BiSbSTe2 (space group No. 12), (010)-oriented surface, 4.2 Å slab
functional: GGA-PBE
surface energy per unit area: 0.11 J/m2

WReSe4 (space group P-1), sheet, 1 layer
functional: PBE+D3(BJ)
workfunction: 4.77 eV

Bi2ZrCa (space group No. 166), (11-20)-oriented surface, 8.6 Å slab
functional: GGA-PBE
electronic density of states near the Fermi level (within about 0.2 eV): 0.301 states/eV per atom

MoGeSi (space group No. 107), (100)-oriented surface, 8.2 Å slab
functional: GGA-PBE
workfunction: 4.71 eV

Al3Co2 (space group No. 12), (100)-oriented surface, 7.4 Å slab
functional: GGA-PBEsol
remark: doubtful: the cells may differ in a second way, such as a distortion that only some of them made, so their differences needn't come from the stated change
average nearest-neighbor distance: 2.390 Å
slab thickness between the outermost nuclei: 5.524 Å
shortest interatomic contact: 2.356 Å

GaAu (space group No. 62), (001)-oriented surface, 9.4 Å slab
functional: GGA-PBEsol
surface energy per unit area: 1.08 J/m2

NbSSe, P-on-Se substitution in a sheet, dopant: P, 8.33%
functional: GGA-PBEsol
electronic density of states near the Fermi level (within about 0.4 eV): 0.674 states/eV per atom

NbW2V3C3 (space group R3)
functional: TPSS
volume per atom: 11.9 Å³/atom

In2CuAu3 (space group No. 99), (110)-oriented surface, 7.5 Å slab
functional: WC
remark: doubtful: it includes the strain energy of another functional's geometry
surface energy per unit area: 0.76 J/m2

Cd2STe (space group No. 156), In-on-Cd substitution (next to 3 S and 1 Te), +3% biaxial strain in the (0001) plane (indexed on the ordered cell), 1 in 18
functional: LDA
remark: doubtful: it includes the strain energy of another functional's geometry
substitution energy E_sub: 0.33 eV

AsSbSeTe2 (space group No. 160), nanosheet, 3-layer-thick film
functional: PW91
remark: doubtful
IP: 4.63 eV

TaTiAl8 (space group P2/m), Ga substituting for Al (site 1 of 4), 1 in 32
functional: GGA-PBE
unit cell dimension a: 5.128 Å
unit-cell parameter b: 2.945 Å
length of lattice vector c: 11.27 Å
mean dopant–neighbour distance over the 12 closest atoms: 2.893 Å
volumetric strain based on volume per atom: 0.013 %

tolbachite (CuCl2) (space group No. 12)
functional: r²SCAN+D3(BJ)
remark: doubtful: a missing or small moment may come from starting with too little spin, or none
volume per atom: 20.7 Å³/atom
observed: volume = 21.92 Å³/atom (diffraction)

Hg5SeTe4 (space group Cm), (010) surface, 9.1 Å film
functional: HSEsol
calculated band gap Eg: 1.22 eV

fluorite-type CoSi2 (space group No. 225), (110)-oriented surface, 7.5 Å slab
functional: rev-vdW-DF2
electronic density of states near the Fermi level (within about 0.2 eV): 0.633 states/eV per atom

3R-MoS2, nanosheet, 2-layer-thick film
functional: LDA (VWN)
calculated minimum direct band gap: 1.696 eV

tetragonal SrC2 (space group No. 139), (110)-oriented surface, 11.6 Å slab
functional: r²SCAN
IP: 4.84 eV

Pb2AlCo2 (space group No. 164), neutral Co vacancy, simulation box of 30 atoms
functional: LDA
electronic density of states near the Fermi level (within about 0.4 eV): 0.842 states/eV per atom

Nb3Hf3C5 (space group No. 8), B-on-C substitution (site 1 of 3), dopant: B, 6.67%
functional: LDA
electronic density of states near the Fermi level (within about 0.4 eV): 0.315 states/eV per atom

SnSiGe2 (space group No. 8)
functional: GFN1-xTB (tight binding)
incompressibility: 67 GPa

Pb3CdSe4 (space group No. 221)
functional: optB88-vdW
remark: doubtful
electronic density of states near the Fermi level (within about 0.4 eV): 0.121 states/eV per atom

Mg3CdS4 (space group Pm-3m), neutral S interstitial, 32-atom cell, from the pure elements
functional: r²SCAN
remark: doubtful: it includes the strain energy of another functional's geometry
energy of formation: 1.65 eV

chalcopyrite MgSiN2 (space group No. 122), (110)-oriented surface, 9.8 Å slab
functional: r²SCAN
IP: 5.53 eV

Bi3SbTe6 (space group No. 8), neutral Sb on the Bi site (site 3 of 3), simulation box of 30 atoms
functional: HSE
calculated largest energy gap near the Fermi level: 0.426 eV
calculated E_LUMO − E_HOMO: 0.426 eV

TaNb2TiC4 (space group No. 10)
functional: AM05
electronic density of states near the Fermi level (within about 0.4 eV): 0.338 states/eV per atom

PtSnS2Se2 (space group No. 12), nanosheet, 1 monolayer
functional: HSE06@PBE
calculated band gap Eg: 1.46 eV

AuMg5 (space group No. 155), Ag-on-Au substitution, on 1 of 4 sublattice sites
functional: GGA-PBE
remark: doubtful
electronic density of states near the Fermi level (within about 0.4 eV): 0.332 states/eV per atom

As4SeS5, nanosheet
functional: GGA-PBEsol
CBM effective mass: 0.80 m_0

VTiGe2Si2 (space group No. 22), (110)-oriented surface, 10.3 Å slab
functional: GGA-PBEsol
workfunction: 4.19 eV

TiInO3 (space group R3c)
functional: r²SCAN
remark: doubtful: it includes the strain energy of another functional's geometry
formation energy from the elements: -2.37 eV atom⁻¹

Ga6P3Sb2As (space group P1), Cd substituting for Ga (site 1 of 3), 1 in 18
functional: MACE-MPA-0 (machine-learned potential)
substitution energy E_sub: 0.55 eV

TiNbBa2O6 (space group No. 123), Ta-on-Ti substitution, on 1 of 4 sublattice sites
functional: GGA-PBEsol
substitution energy E_sub: 0.96 eV